Calculated properties

revPBE0 run on C3H5N3O8 (Cmc21), -0.5% biaxial strain in the (001) plane finished: theoretical minimum direct band gap = 6.448 eV
r²SCAN run on Sc2SO5 (P1), pressure: 5 GPa finished: average volume per atom = 11.6 Å³/atom
r²SCAN run on Ni3Ag2In (C2) finished: a = 8.458 Å, unit-cell edge length b = 4.542 Å, c-axis length = 5.248 Å, mass density = 9.835 g cm⁻³, average nearest-neighbor distance ⟨dNN⟩ = 2.593 Å, β (conventional cell) = 121.9 degrees
r2SCAN+rVV10 run on SnSc2Te4 (R-3m) finished: near-Fermi-level density of states (DOS, window half-width ≈ 0.2 eV) = 0.778 states/eV per atom
r²SCAN run on ZrGeO4 (P4/nbm), ε_biax = +1% in the (001) plane finished: average volume per atom = 10.5 Å³/atom; vs measured: unstrained ZrGeO4 (I41/a): volume = 10.41 Å³/atom (diffraction)
HISS run on Zr2CoSi3 (P63/mmc) finished: theoretical band-gap energy = 0.00 eV
PET-MAD-S 1.6 (machine-learned potential) run on CuGa2AsSe2 (I-4m2) finished: stiffness matrix element C44 = 42.16 GPa, Voigt-Reuss-Hill Poisson ratio ν_VRH = 0.284, aggregate compressional wave velocity VP = 4.413 km s⁻¹, transverse sound velocity vt of the polycrystalline aggregate = 2.424 km s⁻¹, ΘD (elastic) = 286.0 K
mBEEF run on VHf3S4Te4 (P3m1) finished: magnetic moment = 0.10 μ_B/atom
r²SCAN run on Na2ZnSiS4 (Pc), using the Ag2ZnSiS4 cell parameters finished: average nearest-neighbor distance ⟨dNN⟩ = 2.253 Å, Na-site bond length averaged over the 4 nearest neighbours = 2.624 Å
PBEsol run on Hf6VSb2 (P-62m), pressure: 6 GPa finished: near-Fermi-level density of states (DOS, window half-width ≈ 0.2 eV) = 0.711 states/eV per atom
r²SCAN run on Bi2Si3O9 (P63/m) finished: average electron effective mass = 0.85 m_e
r²SCAN run on HfZrCu2Ga2 (P-6m2), +1% [0001] uniaxial strain, lateral dimensions fixed finished: average nearest-neighbor distance ⟨dNN⟩ = 2.571 Å, minimum first-shell distance around Cu = 2.419 Å, longest Cu–neighbour distance in the first coordination sphere = 2.424 Å